| compound | symmetry | case | theory | remark | mean atomic volume [A^3/atom] | lab value |
|---|---|---|---|---|---|---|
| C2TaV | R3m | - | r2SCAN | - | 12.6 | - |
| WC-type CTa | P-6m2 | - | vdW-DF-C09 | - | 11.4 | CTa (Fm-3m): volume = 11.04 Å³/atom (diffraction) |
| NbTiMo2 | Fm-3m | - | PBE | - | 16.4 | - |
| Ba3CdO4 | Pm-3m | - | LDA | - | 18.7 | - |
| ordered Ga0.5Al0.5Sb | R-3m | - | PET-OMAD-S (machine-learned potential) | - | 23.2 | - |
| rock-salt LaP | - | - | optB88-vdW | - | 27.9 | volume = 27.18 Å³/atom (diffraction) |
| Mg2Si | Fm-3m | - | PBE | - | 21.5 | volume = 21.34 Å³/atom (diffraction) |
| hexagonal close-packed Zn | - | - | PET-MAD-S 1.6 (machine-learned potential) | - | 15.1 | volume = 15.21 Å³/atom (diffraction) |
| rock-salt SeY | - | - | r2SCAN | - | 23.9 | volume = 23.19 Å³/atom (diffraction) |
| wurtzite BP | - | - | AM05 | - | 11.5 | BP (F-43m): volume = 11.68 Å³/atom (diffraction) |
| hexagonal B2V | - | pressurized to 5 GPa | PBE | - | 7.8 | B2V (P6/mmm) at ambient pressure: volume = 7.82 Å³/atom (diffraction) |
| wurtzite AlN | P63mc | +4.5% biaxial strain in the (0001) plane | PBE | - | 11.3 | unstrained AlN (P63mc): volume = 10.43 Å³/atom (diffraction) |
| half-Heusler AuBiCa | - | - | PBEsol | - | 26.8 | volume = 26.80 Å³/atom (diffraction) |
| Al3As2P | P3m1 | - | PBEsol | - | 22.1 | - |
| Li | Im-3m | -2.25% biaxial strain in the (111) plane | LDA | - | 17.9 | unstrained Li (Im-3m): volume = 21.61 Å³/atom (293 K, diffraction) |
| Ag2Si2Sr | I4/mmm | - | rev-vdW-DF2 | - | 20.4 | volume = 20.11 Å³/atom (diffraction) |
| Li2CN2 | I4/mmm | -1% uniaxial strain along [001] | PBE | - | 12.1 | unstrained Li2CN2 (I4/mmm): volume = 11.78 Å³/atom (diffraction) |
| face-centered cubic Al | - | (111) plane strained biaxially by +0.8% | SevenNet-l3i5 (machine-learned potential) | - | 16.6 | unstrained Al (Fm-3m): volume = 16.41 Å³/atom (diffraction) |
| tetragonal CsO2 | - | (110) plane strained biaxially by +3% | PBEsol | - | 23.4 | unstrained CsO2 (I4/mmm): volume = 24.55 Å³/atom (diffraction) |
| calcite-type CCdO3 | - | - | SevenNet-0+D3(BJ) (machine-learned potential) | - | 11.7 | volume = 11.39 Å³/atom (diffraction) |
| CuLaO2 | C2/m | - | MACE-MPA-0 (machine-learned potential) | - | 18.4 | CuLaO2 (R-3m): volume = 18.10 Å³/atom (diffraction) |
| AgCuTi2 | P4/mmm | - | EAM (force field) | - | 16.3 | - |
| GeTaV | P3m1 | - | PBEsol | - | 16.0 | - |
| C2SiZr | R3m | [0001] axis strained uniaxially by +1.5% | SevenNet-l3i5 (machine-learned potential) | - | 14.0 | - |
| CdTe | Cmc21 | - | PET-OMAD-S (machine-learned potential) | - | 34.3 | CdTe (F-43m): volume = 34.01 Å³/atom (diffraction) |
| α-LiMgP | - | - | rSCAN | - | 17.7 | - |
| AlGaInSb3 | Imm2 | - | PBEsol | - | 30.8 | - |
| fluorite-type AuIn2 | - | - | CHGNet 0.3.0 (machine-learned potential) | - | 25.0 | volume = 22.91 Å³/atom (diffraction) |
| B2SiTa | R-3m | - | PET-MAD-S 1.6 (machine-learned potential) | - | 11.0 | - |
| B2 AgMg | Pm-3m | (001) plane strained biaxially by +3% | PBEsol | doubtful: the k-mesh, or the interpolation on it, may be too coarse | 18.2 | unstrained AgMg (Pm-3m): volume = 18.00 Å³/atom (diffraction) |
| MgO4Sr3 | Pm-3m | - | r2SCAN | - | 15.8 | - |
| LiAlSi | F-43m | - | rSCAN | - | 17.3 | volume = 17.38 Å³/atom (diffraction) |